We ran DFT (LDA) on RbScTe2 (rubidium scandium telluride) (R-3m) (uniaxial strain ε = -1% along [1-100]) and found that its volume is 31.3 Å³ per atom.
We ran DFT (LDA) on InGa3PSb2As (Pmm2) and found that its volume is 25.4 Å³ per atom.
When Hf2GaC (R3m) is calculated with DFT-PBEsol, the volume is 15.9 Å³ per atom.
We ran DFT-r2SCAN on HfMn3CuZn intermetallic (R3m) and found that its volume is 12.9 Å³ per atom.
When rock-salt CaO (Fm-3m) is calculated with vdW-DF-cx, the volume is 13.7 Å³ per atom. Measurements on it find a volume of 13.97 Å³/atom (293 K, diffraction).
When Al3PSb2 (I-4m2) ((110)-plane biaxial strain: +1%) is calculated with DFT-PBEsol, the volume is 26.3 Å³ per atom.
When Ba2Mg3Ga intermetallic (R-3m) is calculated with DFT-PBEsol, the volume is 29.7 Å³ per atom.
We ran r²SCAN+rVV10 on RbPtO6Cl (P312) (uniaxial strain ε = -0.5% along [0001]) and found that its volume is 14.3 Å³ per atom.
When MgZn2Ga2O6 (magnesium zinc gallium oxide) (R3m) is calculated with optB88-vdW, the volume is 11.6 Å³ per atom.
When ZnGa2SnAs4 (zinc gallium tin arsenide) (I-42m) is calculated with DFT (LDA), the volume is 23.3 Å³ per atom.
When Sr2TeH2 (I4/mmm) is calculated with DFT-r2SCAN, the volume is 22.7 Å³ per atom.
When YPt2Zn intermetallic (P4/mmm) is calculated with N12, the volume is 17.2 Å³ per atom.